First-principles data

CMo₂ in P-3m1
functional: PBEsol
remark: without LO-TO splitting
highest phonon wavenumber at q = 0 (without LO–TO splitting): 624 cm^-1

LuAl in Pm-3m, +0.8% uniaxial strain along [001]
functional: HSE06
remark: without LO-TO splitting
highest phonon wavenumber at q = 0 (without LO–TO splitting): 232 cm^-1

Pb3Zn2Se5 in R3m, +2% biaxial strain in the (0001) plane, other dimensions held
functional: rVV10
remark: without LO-TO splitting
highest phonon wavenumber at q = 0 (without LO–TO splitting): 216 cm^-1

rhombohedral barium bismuth oxide in R-3
functional: r2SCAN
remark: without LO-TO splitting
highest phonon wavenumber at q = 0 (without LO–TO splitting): 518 cm^-1
experiment: BaBiO3 (monoclinic distorted perovskite, C2/m): highest zone-centre phonon = 570 cm⁻¹ (Raman scattering)

In₃Te₄ in R-3m, uniaxial strain ∥ [1-100]: +1.5%
functional: rVV10
remark: without LO-TO splitting
highest phonon wavenumber at q = 0 (without LO–TO splitting): 136 cm^-1

ScTiMn₄ in F-43m
functional: r2SCAN
remark: doubtful; without LO-TO splitting
highest phonon wavenumber at q = 0 (without LO–TO splitting): 344 cm^-1

IrCuAl₆ in P4/mmm
functional: PET-MAD-S 1.6 (machine-learned potential)
remark: without LO-TO splitting
highest phonon wavenumber at q = 0 (without LO–TO splitting): 383 cm^-1

BaPdCuGa in R3m, +3% biaxial strain in the (0001) plane, other dimensions held
functional: PBEsol
remark: without LO-TO splitting
highest phonon wavenumber at q = 0 (without LO–TO splitting): 175 cm^-1

BaWAs₃ in C2/m, under 4.5 GPa
functional: PBEsol
remark: without LO-TO splitting
highest phonon wavenumber at q = 0 (without LO–TO splitting): 304 cm^-1

Au2SnGeAs2 in P1
functional: MACE-MPA-0 (machine-learned potential)
remark: without LO-TO splitting
highest phonon wavenumber at q = 0 (without LO–TO splitting): 202 cm^-1

GeBi₂Te₄ in R-3m, uniaxial strain ∥ [0001]: -1.5%
functional: rVV10
remark: without LO-TO splitting
highest phonon wavenumber at q = 0 (without LO–TO splitting): 139 cm^-1
experiment: unstrained GeBi2Te4 (R-3m): highest zone-centre phonon = 152 cm⁻¹ (single crystal, 300 K, Raman scattering)

Ag₂Zn in Fmmm
functional: HSE06
remark: without LO-TO splitting
highest phonon wavenumber at q = 0 (without LO–TO splitting): 159 cm^-1